Calculated properties

| compound | symmetry | system | theory | volume per atom [Å³/atom] | measured |
|---|---|---|---|---|---|
| trigonal Cs2LiVI6 | P-3m1, no. 164 | uniaxially strained by +1% along [0001] | vdW-DF2 | 42.2 | - |
| RbNaIrF6 | P312 | - | HSE06 | 18.9 | - |
| hexagonal Mn3Se4 | P63/m, no. 176 | ferromagnetically ordered | r2SCAN | 23.9 | - |
| monoclinic C10H18 | P21/c, no. 14 | pressurized to 1.5 GPa | HSE06+D3 | 6.7 | C10H18 (P21/c) at ambient pressure: volume 7.68 Å³/atom (100 K, diffraction) |